Simulation summary

FeB-type titanium monosilicide (Pnma), +2.25% (001) biaxial strain, out-of-plane dimension fixed; DFT-PBE; average DOS within approximately ±0.2 eV of the Fermi level 0.330 states/eV per atom; E(ε) − E(0) 13.99 meV/atom; average in-plane stress (tensile positive) 7.112 GPa
orthorhombic zinc germanium dinitride (Pna2₁), -3% (001) biaxial strain; DFT (LDA); theoretical Eg 2.07 eV; vs measured: unstrained ZnGeN2 (Pna21): band gap 3.42 eV (powder)